| Crystal | Space group | System | expt. | Theory | Remark | Calculated E_gap [eV] |
|---|---|---|---|---|---|---|
| MgRhZn | No. 38 | - | - | PBEsol | - | 0.0 |
| Ti3Cd | No. 194 | - | - | HSE03 | - | 0.0 |
| TiPtPd2 | No. 63 | using the TiPtNi2 cell parameters | - | HSE06 | - | 0.0 |
| Cs2KAlCl6 | No. 225 | - | - | M08-SO | - | 8.3 |
| Co2ZrGe2 | No. 139 | under biaxial strain of +0.8% in the (110) plane | - | HSE06 | - | 0.0 |
| TaNbSi2C4 | P3m1 | -3% biaxial strain in the (10-10) plane | - | PBEsol | - | 0.0 |
| Mg2Ag4Si2SeS7 | Pm | - | - | HSEsol | - | 2.4 |
| V2Ir3In | No. 123 | - | - | LDA | - | 0.0 |
| Ti4Ta4SiGe3 | No. 38 | under biaxial strain of +2.4% in the (100) plane | - | optB88-vdW | - | 0.0 |
| ScInN2 | P-4m2 | - | - | SCAN+rVV10 | - | 1.6 |
| Ag2Au2Br3Cl5 | No. 1 | - | - | HSE06+D3(BJ) | - | 1.8 |
| InGa3N4 | Amm2 | +2% biaxial strain in the (001) plane, other dimensions held | InGa3N4 (alloy, P63mc): band gap 2.55 eV (film, 105 nm, 295 K, optical transmission) | DD-r2SCANH | - | 1.7 |
| Pb3Sn3SeS5 | No. 8 | under biaxial strain of -1.5% in the (100) plane | - | LDA | doubtful: the gap is so narrow that the bands may be crossed or inverted | 0.1 |
| RbLi2Bi | No. 225 | - | - | HSE06 | - | 1.1 |
| CdZn3Te4 | No. 115 | under biaxial strain of -0.8% in the (001) plane | - | r²SCAN | - | 1.5 |
| RbGaBr3 | C2/m | - | - | r2SCAN+D3(BJ) | - | 3.5 |
| Sr3Al2O6 | I4/mmm | at 6 GPa | Sr3Al2O6 (Pa-3) at ambient pressure: band gap 6.3 eV | PBEsol0 | - | 4.5 |
| BaAl2Se2Te2 | No. 66 | -2% [100] uniaxial strain | - | HSE06 | - | 2.9 |
| Ba2NiPdO6 | No. 156 | - | - | HSE06 | - | 3.0 |
| wolframite-type magnesium molybdate | No. 13 | under biaxial strain of -3.6% in the (001) plane | unstrained MgMoO4 (C2/m): band gap 4.97 eV (single crystal, optical absorption edge) | r²SCAN | - | 2.9 |
| Sc2LiCuO4 | No. 166 | SL with (m, n) = (1, 1) | - | HSE06 | - | 3.6 |
| BeO | Pm-3n | at 15 GPa | BeO (P63mc) at ambient pressure: band gap 10.6 eV | PBEsol | - | 5.4 |
| Ge3Se4O2 | No. 1 | under biaxial strain of -2.4% in the (010) plane | - | MGGAC | - | 2.3 |
| CsK3Au2P2 | No. 6 | - | - | r2SCAN50 | - | 3.5 |
| TiTaMo2O6 | R3 | on the lattice of TiVMo2O6 | - | LDA | - | 0.0 |
| magnesium boronitride | No. 123 | - | - | LDA | - | 0.3 |
| LiAgGa2S4 | No. 82 | - | - | DD-r2SCANH | - | 3.8 |
| La3CoSn | No. 221 | under biaxial strain of -0.8% in the (111) plane | - | LDA | - | 0.0 |
| Mg2CdZn2Se5 | No. 160 | using the Mg2CdZn2S5 cell parameters | - | PBEsol0 | - | 3.4 |
| NaLiAg2HfS4 | No. 111 | under biaxial strain of -2% in the (001) plane | - | DSH | - | 3.7 |
| KNaTeBr6 | P312 | - | - | DD-r2SCANH | - | 4.3 |
| Sr3CuAg2As3 | No. 155 | under biaxial strain of -1% in the (10-10) plane | - | HSE12s | - | 0.0 |